According to GLLB-SC, InGaN2 [P3m1] (at 1.5 GPa) has a calculated lowest direct bandgap of 1.080 eV. Experimentally, In0.5Ga0.5N (alloy, wurtzite, P63mc) has a band gap of 1.75 eV (film, 295 K, optical absorption).
According to PET-MAD-S 1.6 (machine-learned potential), CsClF6 [R-3, no. 148] (remark: without LO-TO splitting) has a highest Γ-point phonon frequency of 576 cm-1.
At the r²SCAN level, LaTi2Zn [P4/mmm, no. 123] (on the lattice of LaSc2Zn) shows an average distance from each atom to its closest neighbor of 2.964 Å and an average nearest-neighbor distance at the 13-coordinate Ti site of 3.280 Å.
According to HSE, LaNi2As2 [I4/mmm] (-0.75% biaxial strain in the (001) plane) has a density of electronic states g(E) within roughly 0.2 eV on either side of the Fermi level of 0.288 states/eV per atom, an E_strain of 1.241 meV/atom and an average in-plane stress (σxx + σyy)/2 (tensile > 0) of -1.488 GPa.
According to optB88-vdW, ScGa2AlN4 [P-4m2] has a bulk modulus B0 of 169 GPa.
At the MACE-MPA-0 (machine-learned potential) level, YMn2Ga2C [P4/mmm, no. 123] (-3% uniaxial strain along [100], other dimensions held) shows an E_strain of 10.48 meV/atom and a uniaxial stress (tension positive) of -7.967 GPa.
According to BEEF-vdW, IrBiTe [Pca21, no. 29] has a volume per atom of 24.6 Å³ per atom.
According to HSE, PbSi4C4Sn [P3m1] (on the lattice of GeSi4C4Sn) has a min. optical phonon freq. at Γ (imag. as negative) of -62.72 cm-1.
According to GGA-PBEsol, Li2BaTe2 [I4/mmm] has a calculated band gap Eg of 1.13 eV.
According to GGA-PBEsol, Hf2CrMn3 [R-3m, no. 166] has a magnetic moment per atom of 0.31 μB per atom.
According to EAM (force field), ordered TaW0.5Mo0.5 [P4/mmm, no. 123] has a Voigt–Reuss–Hill shear modulus of 94.73 GPa, an E_VRH of 249.8 GPa, an elastic stiffness coefficient c11 of 330.9 GPa, an elastic stiffness coefficient c12 of 177.2 GPa, an elastic stiffness coefficient c13 of 178.3 GPa and an elastic stiffness coefficient c33 of 333.1 GPa.
According to GGA-PBEsol, ordered Ca2Zn0.5Cd0.5As2 [Cm, no. 8] (remark: without LO-TO splitting) has a highest Γ-point phonon frequency of 251 cm-1.
According to PET-OMat-S+D3(BJ) (machine-learned potential), AsSb3Se4Te2 [Pm, no. 6] has a Voigt–Reuss–Hill shear modulus of 18.06 GPa, an E_VRH of 46.24 GPa and a Poisson's ratio (Voigt–Reuss–Hill average) of 0.280.
According to r²SCAN, BaAg2Sn3 [P6/mmm, no. 191] has a volume per atom of 27.0 Å³ per atom.
At the LDA level, F (elemental fluorine) [P63/m, no. 176] (at 4 GPa) (remark: without LO-TO splitting) shows a highest Γ-point phonon frequency of 973 cm-1.
According to r2SCAN+D3(BJ), ordered Cd0.6Zn0.4Se0.4Te0.6 [R3m, no. 160] has a volume per atom of 29.4 Å³ per atom.
At the WC level, TiNbVW [F-43m, no. 216] (+1.5% biaxial strain in the (001) plane, other dimensions held) shows a density of electronic states g(E) within roughly 0.2 eV on either side of the Fermi level of 1.750 states/eV per atom and an avg. Fermi velocity vF of 3.663 10⁵ m/s.
At the WC level, FeCo2Al4 [I4/mmm, no. 139] shows a density of electronic states g(E) within roughly 0.2 eV on either side of the Fermi level of 0.458 states/eV per atom and a largest local spin magnetic moment μ_spin of 0.000 Bohr magnetons.
At the r²SCAN level, SrAg5Ga [I-4m2] shows a ρ_calc of 8.285 g/cm³, an average distance from each atom to its closest neighbor of 2.807 Å, a lattice parameter a of 7.196 Å, a unit-cell parameter c of 5.393 Å and an average nearest-neighbor distance at the 10-coordinate Ga site of 2.888 Å.
According to HSE, MnFe2ZnN [P4/mmm] has a calculated band gap Eg of 0.00 eV.
According to r²SCAN, β-MoB [Cmcm] (+0.5% biaxial strain in the (010) plane) has a density of electronic states g(E) within roughly 0.2 eV on either side of the Fermi level of 0.423 states/eV per atom, an avg. Fermi velocity vF of 6.068 10⁵ m/s, an E_strain of 0.966 meV/atom and an average in-plane stress (σxx + σyy)/2 (tensile > 0) of 2.864 GPa.
According to vdW-DF-cx, ordered Mg0.25Zn0.75O [Cmmm, no. 65] (-1.6% uniaxial strain along [100]) has a volume per atom of 9.7 Å³ per atom.
According to EAM (force field), ZrTa2Mo [P4/mmm] (remark: doubtful: it relaxed to a cell whose proportions differ from the given one's by over 8%) has a volume per atom of 18.2 Å³ per atom.
At the r²SCAN level, AlBP2 [P-4m2, no. 115] (+1% biaxial strain in the (001) plane) shows a volume per atom of 16.1 Å³ per atom.
At the PET-OMat-S (machine-learned potential) level, HfPdNiCu [Pmmm, no. 47] shows a volume per atom of 14.6 Å³ per atom.
According to MS-PBEl, ZrTaAs2 [P-6m2, no. 187] has a calculated band gap Eg of 0.00 eV.
At the r²SCAN level, NaBZrO4 [I-4, no. 82] (remark: without LO-TO splitting) shows a highest Γ-point phonon frequency of 928 cm-1.
At the PET-MAD-S 1.6+D3(BJ) (machine-learned potential) level, As4S5 [P21/m] (remark: without LO-TO splitting) shows a highest Γ-point phonon frequency of 366 cm-1.
At the r²SCAN level, ordered MoGe0.5Si1.5 [P4mm, no. 99] shows a density of electronic states g(E) within roughly 0.2 eV on either side of the Fermi level of 0.073 states/eV per atom, a Drude plasma energy ħω_p averaged over directions of 2.196 eV, an in-plane Drude plasma frequency of 2.037 eV, a Drude plasma energy ħω_p along the c axis of 2.485 eV, a (ρλ)_avg over directions of 62.59 10⁻¹⁶ Ω m² and a ρλ perpendicular to the c-axis of 68.29 10⁻¹⁶ Ω m².
At the BEEF-vdW level, L12 CrPt3 [Pm-3m, no. 221] (+1.5% biaxial strain in the (001) plane) shows a magnetic moment per atom of 0.71 μB per atom. Measurements on unstrained CrPt3 (Cu3Au type, Pm-3m) find a saturation moment per atom of 0.545 μB (0 K, ordered state).
At the HSE level, ZnIrF6 [R-3, no. 148] shows a calculated band gap Eg of 2.11 eV.
At the optB88-vdW level, ScNbP2 [R3m, no. 160] shows a volume per atom of 17.4 Å³ per atom.